MACE-MPA-0 (machine-learned potential) predicts that tetragonal Mg2Sc2Ni (I4/mmm, No. 139) has an elastic constant C44 of 39.20 GPa, a Poisson's ratio (Hill average) of 0.271, a longitudinal speed of sound in a polycrystal of 5.467 km/s, a transverse speed of sound in a polycrystal of 3.062 km/s and an elastic Debye temperature of 371.1 K.
PET-OMAD-S (machine-learned potential) gives rhombohedral TiRuCN (R-3m, No. 166) an elastic constant C44 of 75.95 GPa, a Poisson's ratio (Hill average) of 0.337, a longitudinal speed of sound in a polycrystal of 7.164 km/s, a transverse speed of sound in a polycrystal of 3.551 km/s and an elastic Debye temperature of 556.8 K.
PET-OMAD-S+D3(BJ) (machine-learned potential) gives trigonal Al4SeS3Cl4 (P3m1, No. 156) an elastic constant C44 of 6.12 GPa, a highest zone-centre vibration of the computed cell of 568.8 cm⁻¹, an energy of mixing from AlSCl and AlSeCl in the P3m1 structure of 1.758 meV/atom and a Poisson's ratio (Hill average) of 0.281.
PET-OMAD-S (machine-learned potential) predicts that LaPd2Au (R-3m) has an elastic constant C44 of 4.11 GPa, a Poisson's ratio (Hill average) of 0.412, a longitudinal speed of sound in a polycrystal of 2.888 km/s, a transverse speed of sound in a polycrystal of 1.114 km/s and an elastic Debye temperature of 135.8 K.
DFT (PBEsol) gives Cd5HgS4Te2 (P3m1) an elastic constant C44 of 12.39 GPa, a Poisson's ratio (Hill average) of 0.369, a longitudinal speed of sound in a polycrystal of 3.537 km/s, a transverse speed of sound in a polycrystal of 1.612 km/s and an elastic Debye temperature of 178.7 K.
DFT (PBEsol) predicts that tetragonal TaSe4 (P4/mcc, No. 124) has an elastic constant C44 of 26.08 GPa, a Poisson's ratio (Hill average) of 0.238, a longitudinal speed of sound in a polycrystal of 3.739 km/s, a transverse speed of sound in a polycrystal of 2.193 km/s and an elastic Debye temperature of 258.1 K.
PET-OMat-S (machine-learned potential) gives tetragonal Hf2RuRh (P4/mmm, No. 123) an elastic constant C44 of 63.32 GPa, a Poisson's ratio (Hill average) of 0.365, a longitudinal speed of sound in a polycrystal of 4.350 km/s, a transverse speed of sound in a polycrystal of 2.007 km/s and an elastic Debye temperature of 260.8 K.
PET-OMAD-S (machine-learned potential) gives rhombohedral CaZnGa2 (R-3m, No. 166) an elastic constant C44 of 30.45 GPa, a Poisson's ratio (Hill average) of 0.249, a longitudinal speed of sound in a polycrystal of 4.191 km/s, a transverse speed of sound in a polycrystal of 2.422 km/s and an elastic Debye temperature of 293.1 K.
SevenNet-l3i5 (machine-learned potential) gives trigonal Hf2Zr2CN3 (P3m1, No. 156) an elastic constant C44 of 102.6 GPa, a Poisson's ratio (Hill average) of 0.287, a longitudinal speed of sound in a polycrystal of 6.410 km/s, a transverse speed of sound in a polycrystal of 3.500 km/s and an elastic Debye temperature of 503.5 K.
SevenNet-l3i5 (machine-learned potential) gives CsNdSe2 (R-3m) an elastic constant C44 of 15.95 GPa, a Poisson's ratio (Hill average) of 0.277, a longitudinal speed of sound in a polycrystal of 3.148 km/s, a transverse speed of sound in a polycrystal of 1.749 km/s and an elastic Debye temperature of 176.5 K.
Measurements on LaPt3P (tetragonal antiperovskite, P4/nmm) find a Debye temperature of 218 K (ceramic, calorimetric, specific heat). PET-MAD-S 1.6 (machine-learned potential) gives tetragonal LaPt3P (P4mm, No. 99) an elastic constant C44 of 61.29 GPa, a Poisson's ratio (Hill average) of 0.356, a longitudinal speed of sound in a polycrystal of 3.892 km/s, a transverse speed of sound in a polycrystal of 1.839 km/s and an elastic Debye temperature of 233.1 K.
SevenNet-l3i5 (machine-learned potential) predicts that rhombohedral ScIn3Se6 (R3, No. 146) has an elastic constant C44 of 11.66 GPa, a Poisson's ratio (Hill average) of 0.377, a longitudinal speed of sound in a polycrystal of 3.709 km/s, a transverse speed of sound in a polycrystal of 1.646 km/s and an elastic Debye temperature of 185.9 K.
PET-MAD-S 1.6 (machine-learned potential) predicts that rhombohedral MgZnGa4O8 (R3m, No. 160) has an elastic constant C44 of 74.89 GPa, a Poisson's ratio (Hill average) of 0.297, a longitudinal speed of sound in a polycrystal of 7.238 km/s, a transverse speed of sound in a polycrystal of 3.888 km/s and an elastic Debye temperature of 595.2 K.
MACE-MPA-0 (machine-learned potential) gives trigonal NbTi2SiC4 (P3m1, No. 156) an elastic constant C44 of 45.59 GPa, a Poisson's ratio (Hill average) of 0.350, a longitudinal speed of sound in a polycrystal of 7.202 km/s, a transverse speed of sound in a polycrystal of 3.460 km/s and an elastic Debye temperature of 494.3 K.
PET-OMat-S (machine-learned potential) predicts that rhombohedral In4BAs5 (R3m, No. 160) has an elastic constant C44 of 24.58 GPa, a Poisson's ratio (Hill average) of 0.320, a Vickers hardness (empirical estimate) of 3.304 GPa, a longitudinal speed of sound in a polycrystal of 3.958 km/s, a transverse speed of sound in a polycrystal of 2.034 km/s and an elastic Debye temperature of 227.4 K.
PET-OMAD-S (machine-learned potential) predicts that rhombohedral Ga2Al2As3Bi (R3m, No. 160) has an elastic constant C44 of 26.41 GPa, a Poisson's ratio (Hill average) of 0.282, a longitudinal speed of sound in a polycrystal of 4.286 km/s, a transverse speed of sound in a polycrystal of 2.362 km/s and an elastic Debye temperature of 268.9 K.
PET-OMAD-S (machine-learned potential) gives tetragonal HfZrRu2Sn2 (P-4m2, No. 115) an elastic constant C44 of 14.80 GPa, a Poisson's ratio (Hill average) of 0.415, a longitudinal speed of sound in a polycrystal of 4.108 km/s, a transverse speed of sound in a polycrystal of 1.562 km/s and an elastic Debye temperature of 192.6 K.
PET-OMat-S (machine-learned potential) predicts that hexagonal La2Ni2GeSi (P-6m2, No. 187) has an elastic constant C44 of 28.91 GPa, a Poisson's ratio (Hill average) of 0.372, a longitudinal speed of sound in a polycrystal of 4.229 km/s, a transverse speed of sound in a polycrystal of 1.906 km/s and an elastic Debye temperature of 232.2 K.
MACE-MPA-0 (machine-learned potential) gives tetragonal Mn2FeIn (P4/mmm, No. 123) (remark: doubtful: it relaxed to a cell whose proportions differ from the given one's by over 8%) an elastic constant C44 of 89.09 GPa, a Poisson's ratio (Hill average) of 0.269, a longitudinal speed of sound in a polycrystal of 4.853 km/s, a transverse speed of sound in a polycrystal of 2.730 km/s and an elastic Debye temperature of 368.7 K.
PET-MAD-S 1.6 (machine-learned potential) predicts that RbRhTe2 (P-3m1) has an elastic constant C44 of 27.70 GPa, a Poisson's ratio (Hill average) of 0.252, a longitudinal speed of sound in a polycrystal of 3.610 km/s, a transverse speed of sound in a polycrystal of 2.078 km/s and an elastic Debye temperature of 222.5 K.
PET-OMat-S (machine-learned potential) gives TiRh4Zn2Al (P4/mmm) an elastic constant C44 of 98.16 GPa, a Poisson's ratio (Hill average) of 0.295, a longitudinal speed of sound in a polycrystal of 5.734 km/s, a transverse speed of sound in a polycrystal of 3.091 km/s and an elastic Debye temperature of 427.4 K.
PET-MAD-S 1.6 (machine-learned potential) gives tetragonal Hg5SSe4 (I-4m2, No. 119) an elastic constant C44 of 19.51 GPa, a Poisson's ratio (Hill average) of 0.382, a longitudinal speed of sound in a polycrystal of 2.863 km/s, a transverse speed of sound in a polycrystal of 1.250 km/s and an elastic Debye temperature of 136.7 K.
MACE-MPA-0 (machine-learned potential) predicts that trigonal LaPt2AgSi2 (P-3m1, No. 164) has an elastic constant C44 of 45.73 GPa, a Poisson's ratio (Hill average) of 0.341, a longitudinal speed of sound in a polycrystal of 4.131 km/s, a transverse speed of sound in a polycrystal of 2.032 km/s and an elastic Debye temperature of 255.2 K.
DFT (PBEsol) predicts that tetragonal CuScSiTe4 (I-4, No. 82) has an elastic constant C44 of 12.39 GPa.
DFT (PBEsol) predicts that cubic YRhTe (F-43m, No. 216) has an elastic constant C44 of 47.35 GPa, a Poisson's ratio (Hill average) of 0.302, a longitudinal speed of sound in a polycrystal of 4.723 km/s, a transverse speed of sound in a polycrystal of 2.517 km/s and an elastic Debye temperature of 297.5 K.
MACE-MPA-0 (machine-learned potential) gives SrMgHfPt2 (I-4m2) an elastic constant C44 of 24.64 GPa, a Poisson's ratio (Hill average) of 0.344, a longitudinal speed of sound in a polycrystal of 3.316 km/s, a transverse speed of sound in a polycrystal of 1.618 km/s and an elastic Debye temperature of 190.2 K.
MACE-MPA-0+D3(BJ) (machine-learned potential) predicts that CaZn2WO6 (R3) has an elastic constant C44 of 52.66 GPa, a Poisson's ratio (Hill average) of 0.313, a longitudinal speed of sound in a polycrystal of 5.881 km/s, a transverse speed of sound in a polycrystal of 3.069 km/s and an elastic Debye temperature of 444.1 K.
GFN1-xTB (tight binding) gives InGa2Al3P6 (P3m1) an elastic constant C44 of 27.68 GPa, a Poisson's ratio (Hill average) of 0.290, a Vickers hardness (empirical estimate) of 5.210 GPa, a longitudinal speed of sound in a polycrystal of 6.029 km/s, a transverse speed of sound in a polycrystal of 3.277 km/s and an elastic Debye temperature of 385.9 K.
optPBE-vdW predicts that cubic Zn6HfO8 (Fm-3m, No. 225) has an elastic constant C44 of 66.21 GPa, a Poisson's ratio (Hill average) of 0.336, a longitudinal speed of sound in a polycrystal of 5.369 km/s, a transverse speed of sound in a polycrystal of 2.670 km/s and an elastic Debye temperature of 398.3 K.
EAM (force field) gives Ni2Ag3 (R-3m) an elastic constant C44 of 34.02 GPa, a Poisson's ratio (Hill average) of 0.356, a longitudinal speed of sound in a polycrystal of 4.201 km/s, a transverse speed of sound in a polycrystal of 1.986 km/s and an elastic Debye temperature of 269.2 K.
PET-OMat-S (machine-learned potential) predicts that In4AlPAs4 (R3m) has an elastic constant C44 of 25.59 GPa, a Poisson's ratio (Hill average) of 0.272, a Vickers hardness (empirical estimate) of 4.320 GPa, a longitudinal speed of sound in a polycrystal of 4.316 km/s, a transverse speed of sound in a polycrystal of 2.417 km/s and an elastic Debye temperature of 264.7 K.
SevenNet-0 (machine-learned potential) predicts that tetragonal Mg2La3In (P4/mmm, No. 123) has an elastic constant C44 of 16.86 GPa, a Poisson's ratio (Hill average) of 0.392, a longitudinal speed of sound in a polycrystal of 3.186 km/s, a transverse speed of sound in a polycrystal of 1.341 km/s and an elastic Debye temperature of 143.5 K.